Computed values

Compound, Symmetry, System, Functional, Remark, Result, experimental value
BaZrS3, P63/mmc, -, PBE, doubtful: the cell is unstable against strain in DFT, elastic stiffness constant C11 72.80 GPa; elastic stiffness constant C12 28.18 GPa; elastic stiffness constant C13 11.40 GPa; elastic stiffness constant C33 112.2 GPa; elastic stiffness constant C44 -13.54 GPa, -
disodium disilicate (Na2Si2O5), "Ccc2, No. 37", +0.5% (001) biaxial strain, r2SCAN, -, maximum distance from O to its first-shell neighbors 1.648 Å; strain component in the direction normal to (001) -0.311 %, -
TiS2, P-3m1, -, PBE+D2, without LO-TO splitting, highest phonon wavenumber at q = 0 (without LO–TO splitting) 364 cm-1, -
TaW6, "Fmmm, No. 69", -, EAM (force field), -, min. optical phonon freq. at Γ (imag. as negative) 51.16 cm-1, -
NiZn3, "Pm-3m, No. 221", -, PBEsol, -, crystallographic density Dx 8.510 g/cm^3; average distance from each atom to its closest neighbor 2.600 Å; a-axis lattice constant 3.677 Å; average Zn-site bond length (12 nearest neighbors) 2.600 Å, -
HfWO5, "I4mm, No. 107", at 8 GPa, HSE06@PBE, -, calculated E_gap 3.46 eV, -
MgAgP, Pnma, +1.5% biaxial strain in the (001) plane, CHGNet 0.3.0+D3(BJ) (machine-learned potential), -, "total energy per atom referenced to zero strain 0.328 meV per atom; average in-plane normal stress (+ tensile, − compressive) 0.857 GPa", -
silver antimony diselenide (AgSbSe2), "P3m1, No. 156", -, PBE, -, volume 31.0 Å³ per atom, -
WS3, Pm-3m, -, r2SCAN, -, bulk elastic modulus 102 GPa, -
Ge5Sn7, P3m1, -, PET-OMAD-S (machine-learned potential), -, VRH shear modulus G 20.08 GPa; Young's modulus (Voigt–Reuss–Hill average) 52.53 GPa; elastic stiffness constant C11 72.36 GPa; elastic stiffness constant C12 31.74 GPa; elastic stiffness constant C13 28.34 GPa; elastic stiffness constant C33 89.98 GPa, -
Mg10Al3In, Cm, -, PBE, -, a-axis lattice constant 15.53 Å; cell length b 6.110 Å; cell parameter along the c axis 7.268 Å; crystallographic density Dx 2.371 g/cm^3; average distance from each atom to its closest neighbor 2.900 Å; lattice angle β of the conventional cell 117.0 deg, -
VN, P63mc, +1% biaxial strain in the (0001) plane, PET-MAD-S 1.6 (machine-learned potential), -, volume 10.8 Å³ per atom, "unstrained VN (Fm-3m): volume 8.82 Å³/atom (293 K, diffraction)"
In3GaN4, "Cm, No. 8", -2.4% (100) biaxial strain, PBEsol, -, calculated E_gap 0.00 eV, -
rock-salt sodium hydride, -, -1% (001) biaxial strain, HSE06, -, calculated E_gap 4.83 eV, -
Fe2CoNi, "P-6m2, No. 187", -, SevenNet-0 (machine-learned potential), -, min. optical phonon freq. at Γ (imag. as negative) 79.52 cm-1, -
HgZnSTe, "P3m1, No. 156", -, PBE+D3(BJ), doubtful: it includes the strain energy of another functional's geometry, enthalpy of formation -0.26 eV atom⁻¹, -
HfAu2, "I4/mmm, No. 139", at 2 GPa, PBEsol, -, volumetric strain -1.096 %, -
In2GaAlS6, "P-6m2, No. 187", -, PBEsol, -, orientationally averaged effective hole mass (harmonic average) 0.796 m₀, -
ScTaMn4, "P-6m2, No. 187", +1.6% (0001) biaxial strain, PBEsol, -, volume 13.1 Å³ per atom, -
Nb2SSe2Te, "P3m1, No. 156", -0.5% (0001) biaxial strain, optB88-vdW, -, "D(E) averaged from about 0.2 eV below to about 0.2 eV above EF 1.022 states/eV per atom; total energy per atom referenced to zero strain 0.602 meV per atom; average in-plane normal stress (+ tensile, − compressive) -0.882 GPa", -
FeBi, "Cmcm, No. 63", -, LDA, not the ground state, largest local spin magnetic moment μ_spin 2.139 μ_B, -
Li5F3Cl2, "R-3m, No. 166", at 6 GPa, r2SCAN, -, volumetric strain -8.637 %, -
NbHg6, Fm-3m, -, PBEsol, -, volume 22.5 Å³ per atom, -
Y2MgZrO6, "P21/c, No. 14", -, PBEsol, doubtful: it includes the strain energy of another functional's geometry, enthalpy of formation -3.45 eV atom⁻¹, -